Experimentally, Co1 Cr1 Fe1 Ga1 (F-43m) has a saturation moment per atom of 0.5175 μB (cubic quaternary Heusler, LiMgPdSn type, 8 K, magnetisation isotherm). According to PBEsol, Co1 Cr1 Fe1 Ga1 [F-43m] has a net moment of 0.50 μB/atom.
According to HSE06, ordered ZnS0.1Te0.9 [Cm] has an energy of formation of -0.63 eV/atom.
According to optB88-vdW, the (100) facet of C1 Hf2 N1 Zr2 [Cmmm] (15.1 Å slab) (remark: doubtful: it includes the strain energy of another functional's geometry) has a surface energy of 2.27 J/m2.
At the PBEsol level, Al3 Pt1 Ru2 [P4/mmm] (remark: without LO-TO splitting) shows a top optical phonon of 357 cm-1.
At the HLE17 level, a neutral oxygen vacancy defect in Ba2 Mg1 O6 Se1 [Fm-3m] (40-atom supercell) shows a calculated widest gap near the Fermi level of 1.282 eV and a calculated gap between filled and empty levels of 1.282 eV.
At the r2SCAN level, Ti4Co [I4/m] shows a lattice constant a of 7.082 Å, a lattice constant c of 3.050 Å, a density of 5.436 g/cm³, a mean distance to the nearest neighbour of 2.570 Å and a shortest distance between two atoms of 2.570 Å.
According to SevenNet-l3i5 (machine-learned potential), the (001) facet of Fe3 N2 [Pnma] (16.5 Å slab) has a surface energy of 1.34 J/m2.
According to HSE06, the (11-20) facet of C1 Mo2 N2 Ta1 [P-6m2] (5.8 Å slab) has a calculated band gap of 0.00 eV.